rMS-RPBEl predicts that a Cu atom occupying a Ni lattice site (site 1 of 4) in Co2PtNi9 (P4/mmm) (x_Cu = 5.56%) has an average DOS within approximately ±0.4 eV of the Fermi level of 1.074 states/eV per atom, a degree of spin polarisation around E_F of -66.03 %, a net spin magnetisation per cell of 19.94 Bohr magnetons and a largest atomic spin magnetic moment of 1.926 Bohr magnetons.
DFT-LDA gives a Si atom occupying a Cu lattice site in Cu2GeS3 (copper germanium sulfide) (Imm2) (x_Si = 10%) an average DOS within approximately ±0.4 eV of the Fermi level of 0.129 states/eV per atom.
HSE06 hybrid DFT gives ordered Mg0.4Zn0.6S(100) (Imm2) (7.7 Å thick film) a calculated VBM–CBM gap of 3.92 eV.
HSE06 hybrid DFT gives the (100) surface of BaPdP (I41md) (8.7 Å film) an average DOS within approximately ±0.2 eV of the Fermi level of 0.538 states/eV per atom.
evGW@r2SCAN gives ordered LiSrAs0.5P0.5 (Pmc2_1) a calculated VBM–CBM gap of 2.17 eV.
DFT (PBEsol) predicts that a neutral Ni antisite on the Co site in Co2Pt6Ni (Fmmm) (27 atoms per supercell) has an average DOS within approximately ±0.4 eV of the Fermi level of 1.172 states/eV per atom, a degree of spin polarisation around E_F of -40.29 %, a net spin magnetisation per cell of 19.95 Bohr magnetons and a largest atomic spin magnetic moment of 2.073 Bohr magnetons.
DFT (PBEsol) gives HgZn2S3 (Fdd2) (remark: without LO-TO splitting) a highest optical phonon frequency at Γ of 331 1/cm.
r2SCAN meta-GGA predicts that Ag4Sn(110) (I4/m) (13.8 Å thick film) has a calculated VBM–CBM gap of 0.00 eV.
r2SCAN+SOC predicts that a Sn atom occupying a Sb lattice site in ordered AlAs0.5Sb0.5 (R-3m) (substituted fraction x = 1/13) (remark: doubtful: it includes the strain energy of another functional's geometry) has a substitution energy of 0.31 eV.
r2SCAN+D3(BJ) gives a freestanding sheet of HgVO3 (P-1) (1L) a hole effective mass m_h* harmonically averaged over directions of 2.395 m_e.
PBEsol+D3(BJ) gives a (010) slab of La6Ag5Al (around 8 Å thick, {110} surface in the parent cubic setting, substitutional Au on the outermost Ag sites) an average DOS within approximately ±0.2 eV of the Fermi level of 0.931 states/eV per atom.
HSE06 hybrid DFT predicts that a neutral N interstitial in ordered In0.125Ga0.75Al0.125N (F-43m) (32 atoms per supercell) has a calculated widest DOS gap near the Fermi level E_F of 1.765 eV, a calculated occupied-unoccupied gap of 1.765 eV, a net spin magnetisation per cell of 1 Bohr magnetons and a largest atomic spin magnetic moment of 0.479 Bohr magnetons.
PET-OMat-S (machine-learned potential) predicts that Cd substituting for Ti in Ba2TiNbO6 (Fm-3m) (1 in 4) has a substitution energy of 4.77 eV.
r2SCAN+SOC gives the (100) surface of CaMgIn (P4/nmm) (13.3 Å film) a surface energy of 0.79 J m-2.
When Sc2O3 (Ia-3) is measured, the bulk modulus is 198 GPa (single crystal, equation of state). r2SCAN meta-GGA predicts that Sc2O3 (scandia) (R-3c) has a bulk modulus K of 188 GPa.
r2SCAN meta-GGA predicts that a neutral vacant Nb site (site 1 of 2) in HfNb2VN4 (P3m1) (32 atoms per supercell) has an average outward displacement of the defect's nearest neighbors of 0.053 Å and a displacement d_max of the most displaced host atom of 0.081 Å.